Calculated properties

Crystal & Symmetry & Case & Method & Remark & Result & experiment \\
\hline
Ag₃Sn & P6₃/mmc & - & MACE-MPA-0 (machine-learned potential) & - & volume 20 Å3/atom & Ag3Sn (Pmmn): volume = 18.49 Å³/atom (diffraction) \\
Sc₂Mo₂Cr₇Co & Cmm2 & near configuration & TM & - & density of states N(E) averaged over approximately EF ± 0.4 eV 1.015 states/eV per atom & - \\
B₄C & Cm & Ga substitutional on C (GaC) (site 1 of 3), 1 of 12 replaced & DFT (r2SCAN) & - & a 8.769 Å; cell length b 5.626 Å; length of lattice vector c 5.208 Å; mean distance between the dopant and its 6 nearest neighbours 2.041 Å; relative variation of the volume per atom 3.130 % & - \\
Hf₆Zr₂CN₇ & Pmmm & - & DFT-PBEsol & - & density of states N(E) averaged over approximately EF ± 0.4 eV 0.275 states/eV per atom & - \\
A15 Nb₃Ir & - & Pd substitutional on Nb (PdNb), 1 of 24 replaced & DFT-PBEsol & doubtful & substitutional energy 0.4 eV & - \\
BaNiGa₂ & R3̄m & - & hybrid DFT (HSE06) & - & density of states N(E) averaged over approximately EF ± 0.2 eV 0.615 states/eV per atom; avg. Fermi velocity vF 5.176 10⁵ m/s & - \\
HfPtGe & P31m & neutral vacant Hf site (VHf), relative to the pure elements, supercell of 27 atoms & hybrid DFT (HSE06) & doubtful: it includes the strain energy of another functional's geometry & formation energy 2.7 eV & - \\
Mg₂Zr₂PdPt₃ & Imm2 & - & hybrid DFT (HSE06) & - & volume 18 Å3/atom & - \\
Zr2Ti2Cr3N7 & R3m & C substituting for N (site 1 of 7), 14.3% C & DFT (r2SCAN) & - & density of states N(E) averaged over approximately EF ± 0.4 eV 0.303 states/eV per atom; spin polarization ratio near the Fermi energy -1.39 %; net spin magnetization integrated over the cell 7.483 μB; largest on-site spin moment 2.557 μB & - \\
Sc₃BiTe₂ & - & (001) surface slab, ~12 Å thick, indexed on the ordered crystal's axes & DFT (r2SCAN) & - & density of states N(E) averaged over approximately EF ± 0.2 eV 0.798 states/eV per atom & - \\
ordered In₀.₅Al₀.₂₅Ga₀.₂₅P₀.₅As₀.₅ & P2 & - & PET-OMAD-S (machine-learned potential) & - & volume 24 Å3/atom & - \\
(001) Y₃Pt surface & Pnma & 6.4 Å thin film & MACE-MPA-0 (machine-learned potential) & - & surface energy γ 0.9 J m⁻² & - \\
Mg₂RhIn₃ & Pmma & neutral O in an interstitial position (Oᵢ), relative to the pure elements, supercell of 24 atoms & MACE-MPA-0 (machine-learned potential) & - & formation energy -2.1 eV & - \\
1T-TiS₂ & P3̄m1 & Se substitutional on Ti (SeTi), 1 of 9 replaced & rVV10 & - & density of states N(E) averaged over approximately EF ± 0.4 eV 0.220 states/eV per atom & - \\
Ta₈Co & I4/mmm & - & DFT-PBEsol & - & density of states N(E) averaged over approximately EF ± 0.2 eV 0.922 states/eV per atom; polycrystalline shear modulus in the Voigt-Reuss-Hill approximation 71.63 GPa; E_VRH 193.2 GPa; single-crystal elastic constant C11 320.0 GPa; single-crystal elastic constant C12 156.4 GPa; single-crystal elastic constant C13 166.7 GPa & - \\
A15 V3Ge & Pm-3n & - & DFT-PBEsol & - & density of states N(E) averaged over approximately EF ± 0.4 eV 1.277 states/eV per atom & - \\